compound & symmetry & method & compression modulus [GPa] & lab value \\
\hline
ordered Ba$_{0.5}$Sr$_{0.5}$NbO$_3$ & Fm-3m & SevenNet-0 (machine-learned potential) & 169 & - \\
Pb$_3$Si$_2$C & I-4m2 & LDA & 61 & - \\
HfSiC$_2$ & P3m1 & PET-OMat-S (machine-learned potential) & 164 & - \\
strontium aluminum niobate & P4/mmm & PBE & 163 & - \\
beta-MgAgSb & - & PET-OMat-S (machine-learned potential) & 57 & - \\
Zr2Nb3N5 & I4/mmm & PET-OMat-S (machine-learned potential) & 265 & - \\
In$_2$BSb$_3$ & P-3m1 & PET-OMat-S (machine-learned potential) & 40 & - \\
AlBAs$_2$ & P-4m2 & PET-OMAD-S (machine-learned potential) & 91 & - \\
Al$_3$PAs$_2$ & I-4m2 & PBE+D3(BJ) & 78 & - \\
GaAl3Sb2As2 & Amm2 & PBEsol & 61 & - \\
dicalcium silicate & P2$_1$/c & MACE-MPA-0 (machine-learned potential) & 86 & bulk modulus = 103 GPa (powder) \\
CdSnBr6 & R3 & PBE+D3(BJ) & 13 & - \\
ordered W$_{0.25}$Mo$_{0.75}$N & P-3m1 & PBE & 359 & - \\
Al$_4$CaMgO$_8$ & F-43m & PBEsol & 179 & - \\
ordered Si$_{0.75}$Sn$_{0.25}$ & P-4m2 & PBE & 70 & - \\
antifluorite Mg2Sn & Fm-3m & LDA & 47 & bulk modulus = 41.3 GPa (Voigt average from measured stiffnesses) \\
L10 ZnNi & - & PBEsol & 172 & - \\
AlSc$_6$N$_7$ & R-3m & PET-OMAD-S+D3(BJ) (machine-learned potential) & 223 & - \\
SnSTe & F-43m & PBEsol & 35 & - \\
TiSc$_2$BaO$_6$ & Imm2 & rigid-ion Morse (force field) & 137 & - \\
TaMg$_{14}$Na & P-6m2 & MACE-MPA-0 (machine-learned potential) & 39 & - \\
Pt$_3$Pd$_3$FeMn & P2/m & MACE-MPA-0 (machine-learned potential) & 194 & - \\
PdRh$_2$Fe & P4mm & PET-OMat-S (machine-learned potential) & 170 & - \\
Zr2MoRh3 & R-3m & PET-OMat-S (machine-learned potential) & 191 & - \\
fluorite-type platinum dialuminide & Fm-3m & PBEsol & 140 & - \\
CsSb$_4$F$_{13}$ & I-4 & PBEsol & 19 & - \\
PtCoSi & F-43m & MACE-MPA-0 (machine-learned potential) & 181 & - \\
rock-salt ScN & Fm-3m & optB86b-vdW & 210 & bulk modulus = 221 GPa (powder, synchrotron XRD in a diamond anvil cell to 53.9 GPa) \\
ScBiSe2Te & R3m & LDA & 45 & - \\
ordered Cs$_{0.5}$K$_{1.5}$Se$_3$ & Cm & PET-MAD-S 1.6 (machine-learned potential) & 16 & - \\
ScInAl2O6 & R3 & MACE-MPA-0 (machine-learned potential) & 190 & - \\
lithium bismuthate & R-3 & revPBE & 53 & - \\